formula	space group	system	theory	volume [Å³/atom]	measured
Co2GeNi2Si3	Pm, no. 6	-	PBE	12.4	-
AsBi4BrO4	C2/m, no. 12	under uniaxial strain of -1% in the [100] direction	SevenNet-0 (machine-learned potential)	19.5	-
La3N3O4Ti2	I-4m2, no. 119	-	SevenNet-0 (machine-learned potential)	13.5	-
AuInMn2	P4/mmm, no. 123	+2% biaxial strain parallel to (110)	PBE	17.8	-
GeN8Si5	Pm, no. 6	-	r²SCAN	10.7	-
AsGaPTl	R3m, no. 160	-	PBEsol	24.8	-
La2FeScO6	R-3	-1.5% uniaxial strain along [0001]	PET-OMat-S (machine-learned potential)	12.6	-
HfRu3AlN3	P-6m2	-	PBEsol	11.6	-
CdS2Zn	Ima2, no. 46	-	MACE-MPA-0 (machine-learned potential)	23.1	-
CHf2Si	R-3m, no. 166	under 2 GPa pressure	PBEsol	15.0	-
CsTlSnF6	P3m1	-	SevenNet-l3i5 (machine-learned potential)	20.9	-
Co2NiRu2Si10	R3m, no. 160	under uniaxial strain of +0.75% in the [0001] direction	SevenNet-0 (machine-learned potential)	13.8	-
AlNi3	Fm-3m, no. 225	-	LDA	10.6	-
Fe	Fm-3m, no. 225	-0.8% biaxial strain parallel to (001)	EAM (force field)	11.7	unstrained Fe (Im-3m): volume 11.64 Å³/atom (10 K, diffraction)
MoWN2	P-6m2	P-6m2 order with 12% unlike pairs	PBE	10.1	-
CuPt-ordered AsGa2Sb	-	-	PBE+D3(BJ)	25.9	-